rock-salt MgS (space group Fm-3m), +1% biaxial strain in the (001) plane
functional: HSE06@PBE
calculated Eg: 3.79 eV

B1 SrS, [001], [110] shear strain component = +1.5%
functional: PBE+D3
hole eff. mass (directional harmonic avg.): 0.525 m₀
E_strain: 0.473 meV/atom
τ: 0.372 GPa

trigonal YAlN2 (space group P3m1), -2% isotropic strain within the (0001) plane
functional: rSCAN
average electron effective mass: 0.28 m₀

ZnTe
functional: PBE+D3(BJ)
V/N: 28.5 Å^3/atom
observed: volume 28.08 Å³/atom (diffraction)

Li3Cu (space group Pm-3m)
functional: DFT (r2SCAN)
isotropic Poisson ratio (VRH): 0.311
speed of sound (longitudinal, polycrystalline): 4.281 km s⁻¹
polycrystalline transverse sound velocity: 2.242 km s⁻¹
Debye temperature ΘD from the average sound velocity: 301.9 K

tetragonal ScAlN2 (space group P-4m2)
functional: GLLB-SC
hole eff. mass (directional harmonic avg.): 2.305 m₀

rhombohedral InBP2 (space group R3m)
functional: DFT-PBE
remark: without LO-TO splitting
ω_max(Γ): 715 cm-1

orthorhombic NaNO2 (space group Imm2), +0.5% isotropic strain within the (010) plane
functional: DFT (LDA)
average electron effective mass: 2.45 m₀

YAuO2 (space group P63/mmc), on the lattice of YAgO2
functional: DFT-PBEsol
C33: 293.1 GPa
C44: 12.87 GPa
isotropic Poisson ratio (VRH): 0.378

B2 YZn (space group Pm-3m)
functional: DFT-PBEsol
incompressibility: 66 GPa
observed: bulk modulus 64.2 GPa (single crystal, from single-crystal elastic constants)

GaAl2NP2 (space group P3m1)
functional: PET-MAD-S 1.6 (machine-learned potential)
C44: 52.35 GPa
isotropic Poisson ratio (VRH): 0.258
empirical Vickers hardness estimate: 8.685 GPa
speed of sound (longitudinal, polycrystalline): 7.345 km s⁻¹
polycrystalline transverse sound velocity: 4.195 km s⁻¹
Debye temperature ΘD from the average sound velocity: 540.8 K

tetragonal LaAgSb2 (space group P4/nmm)
functional: DFT-PBEsol
lattice parameter a: 4.378 Å
unit-cell edge length c: 10.65 Å
ρ: 7.981 g/cm^3
mean nearest-neighbour (NN) spacing: 3.004 Å
shortest bond length from Ag to its first coordination sphere: 2.844 Å
maximum first-shell bond length around silver: 3.095 Å
observed: a = 4.391, c = 10.848 Å (tetragonal ZrCuSi2-type, powder XRD)

rock-salt BaSe (space group Fm-3m), -1.5% [110] uniaxial strain
functional: PET-MAD-S 1.6 (machine-learned potential)
average lattice thermal conductivity at 300 K: 9.111 W/(m K)
average lattice thermal conductivity of the isotopically pure crystal at 300 K: 9.368 W/(m K)

trigonal Al2BSb3 (space group P3m1)
functional: PET-OMAD-S (machine-learned potential)
remark: without LO-TO splitting
ω_max(Γ): 540 cm-1

γ-TiAl, +1.5% isotropic strain within the (001) plane
functional: DFT (r2SCAN)
lowest zone-center optical phonon frequency (negative if imaginary): 280.2 cm-1
e-ph resistivity at 300 K (I ∥ ab): 15.64 μΩ cm
phonon-limited resistivity along the c axis at 300 K: 26.54 μΩ cm
λep: 0.395
average distance an electron travels between collisions at 300 K: 5.801 nm
observed: unstrained TiAl (phase not stated): resistivity 48.5 μΩ cm (fused sample)

MgZnTe2 (space group P-4m2)
functional: PET-OMAD-S (machine-learned potential)
polycrystalline transverse sound velocity: 1.851 km s⁻¹
Debye temperature ΘD from the average sound velocity: 197.6 K

α-Sn (space group Fd-3m), +1.5% isotropic strain within the (001) plane
functional: GFN1-xTB (tight binding)
E_strain: 2.703 meV/atom
average in-plane stress (σxx + σyy)/2 (tensile > 0): 0.845 GPa

cubic Ba (space group Im-3m)
functional: DFT-PBEsol
average DOS within approximately ±0.2 eV of the Fermi level: 1.229 states/eV per atom
⟨vF⟩: 3.985 10⁵ m/s
shear modulus (VRH average): 6.43 GPa
isotropic Young's modulus in the Voigt–Reuss–Hill (VRH) scheme: 15.61 GPa
C11: 12.71 GPa
C12: 7.26 GPa
observed: shear modulus 4.84 GPa, Young's modulus 13 GPa (bcc), C11 12.6 GPa (single crystal), C12 8 GPa (single crystal)

Al, -1% [110] uniaxial strain
functional: RPBE
average DOS within approximately ±0.2 eV of the Fermi level: 0.388 states/eV per atom
⟨vF⟩: 14.91 10⁵ m/s
orientationally averaged unscreened plasma frequency: 12.35 eV
⟨ρλ⟩ (orientational average): 5.100 10⁻¹⁶ Ω m²
E_strain: 0.778 meV/atom
uniaxial stress σ (positive in tension): -1.245 GPa
observed: unstrained Al (Fm-3m): plasma energy 12.5 eV (Drude fit to optical data), product of resistivity and mean free path 7.6 10⁻¹⁶ Ω m² (single crystal, by Fuchs' model, residual resistivity against thickness)

GaP
functional: DFT-PBEsol
V/N: 20.1 Å^3/atom
observed: volume 20.24 Å³/atom (diffraction)

hexagonal NaSrAs (space group P-62m)
functional: DFT (LDA)
remark: doubtful: it includes the strain energy of another functional's geometry
formation energy from the elements: -0.92 eV atom⁻¹

cubic Al3GaAs4 (space group P-43m)
functional: GFN1-xTB (tight binding)
V/N: 22.2 Å^3/atom

cubic BAs (space group F-43m), +1.5% [111] uniaxial strain
functional: DFT (LDA)
average electron effective mass: 0.30 m₀

tetragonal Sc2InN3 (space group I4/mmm)
functional: hybrid DFT (HSE06)
calculated Eg: 1.57 eV

beta-NaN3
functional: DFT (LDA)
hole eff. mass (directional harmonic avg.): 1.995 m₀
C11: 40.84 GPa
C12: 20.24 GPa
C13: 31.41 GPa
C33: 124.0 GPa

perovskite KMgH3, -0.75% [111] uniaxial strain
functional: PBE+D3(BJ)
V/N: 12.3 Å^3/atom
observed: unstrained KMgH3 (Pm-3m): volume 13.04 Å³/atom (diffraction)

rock-salt BaTe, -2% isotropic strain within the (110) plane
functional: PBE+D3(BJ)
V/N: 41.4 Å^3/atom
observed: unstrained BaTe (Fm-3m): volume 42.62 Å³/atom (diffraction)

D022 NbAl3 (space group I4/mmm), -2% [110] uniaxial strain
functional: PET-MAD-S 1.6 (machine-learned potential)
E_strain: 5.823 meV/atom
uniaxial stress σ (positive in tension): -6.168 GPa

rhombohedral Ca2PI (space group R-3m), -1.6% isotropic strain within the (11-20) plane
functional: PET-OMat-S+D3(BJ) (machine-learned potential)
E_strain: 3.652 meV/atom
average in-plane stress (σxx + σyy)/2 (tensile > 0): -1.322 GPa

tetragonal ScGaAl2N4 (space group P4mm)
functional: PET-MAD-S 1.6 (machine-learned potential)
remark: without LO-TO splitting
ω_max(Γ): 779 cm-1

rock-salt CaS (space group Fm-3m)
functional: DFT-PBEsol
lattice parameter a: 5.632 Å
ρ: 2.683 g/cm^3
mean nearest-neighbour (NN) spacing: 2.816 Å
observed: a = 5.69 Å (cubic), density 2.602 g/cm³ (oldhamite, at STP)

tetragonal Ta3HfC4 (space group P4/mmm), keeping the Ta3TiC4 lattice
functional: DFT-PBEsol
room-temperature resistivity: 15.1 μΩ cm